Calculated properties

| formula | system | method | volume per atom [Å^3/atom] | measured |
|---|---|---|---|---|
| yuanjiangite (AuSn) | +2% uniaxial deformation along [112̄0] | LAK | 25.1 | unstrained AuSn (P63/mmc): volume 22.35 Å³/atom (diffraction) |